| Crystal | Space group | Case | measured | Theory | Remark | Result |
|---|---|---|---|---|---|---|
| sulphotsumoite (Bi3Te2S) | - | -2.4% biaxial strain parallel to (0001) | - | PBE+D3 | - | lowest optical phonon frequency at Γ (imaginary shown as negative) 17.07 cm⁻¹ |
| Ti4W3IrSi8 | Pm | - | - | PET-MAD-S 1.6 (machine-learned potential) | doubtful: it relaxed to a cell whose proportions differ from the given one's by over 8% | mean atomic volume 14.2 Å^3/atom |
| NbWAs2P2 | No. 8 | - | - | r2SCAN meta-GGA | - | mean atomic volume 16.6 Å^3/atom |
| h-boron nitride | No. 194 | uniaxial strain ε = +1% along [1-100] | unstrained BN (P63/mmc): volume = 9.04 Å³/atom (diffraction) | vdW-DF-cx | - | mean atomic volume 8.8 Å^3/atom |
| AlTaO4 (aluminum tantalate) | No. 119 | - | - | PBE0 | - | calculated energy band gap 4.47 eV |
| BiTeCl | - | sheet, +1.6% uniaxial strain along a shortest lattice vector, other dimensions held | - | SevenNet-0 (machine-learned potential) | - | strain energy per atom 0.877 meV/atom; σ_2D (uniaxial, tensile positive) 0.321 N/m |
| In2Ga5As7 | No. 1 | - | - | WC | - | calculated energy band gap 0.00 eV |
| Er3Co13C2 | No. 191 | - | - | DFT (PBE) | - | lattice parameter a 4.950 Å; cell length c 10.59 Å |